First-principles data

With r2SCAN, we obtain for MoN8Ta7 (P-62m, no. 189) a net magnetic moment μ of 0.0 Bohr magnetons per atom.
With r2SCAN, we obtain for the (110) surface of La3GaO6 (Cmc21) a valence band maximum below the vacuum level of 5.0 eV.
Calculations on ZnTiN2 (P-4m2) with r2SCAN yield a mass density of 4.92 g/cm3, a signed distance to the hull of all other phases (positive above) of 22 meV per atom and an atomization energy per atom of 4.98 eV per atom.
Calculations on Fe2ScSn (I4/mmm, no. 139) with r2SCAN yield a formation energy of 0.0 eV per atom.
Calculations on AsO24P6Ta2Ti (R3, no. 146) with r2SCANh yield a formation energy of -2.5 eV per atom.
With r2SCAN, we obtain for Ru4Si3Zn (Im-3m, no. 229) a formation energy of -0.5 eV per atom.
Calculations on KGa2AsS2 (P-4m2) with r2SCAN+rVV10 yield a shear elastic modulus of 27 GPa and a Young's modulus (Y) of 68 GPa.
With r2SCAN+rVV10, we obtain for the (110) surface of InBF4 (Pnma) (remark: perhaps lowered by a distortion) a specific surface energy of 0.2 J/m^2.
With r2SCAN, we obtain for HfLaSb (I4/mmm, no. 139) an atomic volume of 28 Å³ per atom.
With r2SCAN, we obtain for Sb at infinite dilution in SiW (P4/nmm, no. 129) an antimony heat of solution of 1.95 eV, an enthalpy of solution of Sb at saturation of 1.95 eV, a Sb solute misfit volume ΔV of 8.9 Å3 and an excess of the dissolution enthalpy at saturation over its element-referenced value of 0.00 eV.
With HSE06, we obtain for ordered GeSe0.75S0.25 (Pm, no. 6) a theoretical energy band gap of 1.5 eV. Experiment gives GeSe0.75S0.25 (alloy, Pnma) a band gap of 1.27 eV (nanostructure, diffuse reflectance).
Calculations on the point defect V_S⁰ in GeS2Sr4 (I4_1/amd, no. 141) (sulfur chemical potential at its upper limit) with r2SCAN yield an energy of formation of 5.0 eV.
With the study of doping limits (r2SCAN, against HSE06's band edges), we obtain for Ga9As8N (P1) an n-type doping limit below the conduction band minimum of -0.20 eV and a p-type doping limit above the VBM of -0.51 eV.
Calculations on Al4B32BaGe2TiW29(001) surface (Cm, no. 8) with r2SCAN yield a specific surface energy of 0.8 J/m^2.
With the study of a defect (r2SCAN, against HSE06's band edges), we obtain for the point defect H_i in GePdTi (F-43m, no. 216) a defect formation energy for a midgap Fermi level, minimized over the allowed atomic chemical potentials of 1.62 eV and a formation energy of H_i⁺ at the VBM of 1.14 eV.
Calculations on K3Se4V (Pnma, no. 62) (element: V) with r2SCAN+U+V (U and V by linear response) yield an energy gap at the r²SCAN+U+V level of 1.99 eV.
Calculations on F4OZn3 (Cmcm, no. 63) with DD-r2SCANH with spin-orbit coupling yield an energy by which the lowest direct gap exceeds the band gap with the DD-r2SCANH functional of 0.11 eV.
Calculations on CuTe2Y (R3m, no. 160) with HSE06+D3 yield a net magnetic moment μ of 0.0 Bohr magnetons per atom.
With r2SCAN, against HSE06's band edges, we obtain for the point defect O_i in O7SbSc2Y (Cmcm, no. 63) a donor level below the CBM of 4.51 eV, an acceptor ionisation energy (EA − EV) of 1.97 eV and a deepest defect transition level, from the nearer of the VBM and CBM of 1.97 eV.
With r2SCAN, we obtain for AuC32Co8Li7O32 (R3m, no. 160) a theoretical energy band gap of 2.5 eV.
Calculations on the point defect H_i in Ga2MgN2 (R-3m, no. 166) with r2SCAN yield a single-atom hydrogen binding energy in the host of -2.01 eV, a relaxation volume Ω_rel of an interstitial hydrogen atom of 2.0 Å3 and a total magnetic moment of the cell with one extra H atom relative to the pristine cell of 1 μB.
With r2SCAN, we obtain for AsCoRu (P-62m, no. 189) a formation energy of -0.1 eV per atom.
Calculations on Be8Cu4HIr4 (Pmm2, no. 25) (spin polarisation off) with r2SCAN yield a mass density of 10.88 g/cm3, an atomization energy per atom of 4.87 eV per atom and a density of states at the Fermi level of 0.234 per eV per atom.
With r2SCAN, we obtain for Ag2ZrSiO5 (Pnna) an atomic volume of 13 Å³ per atom.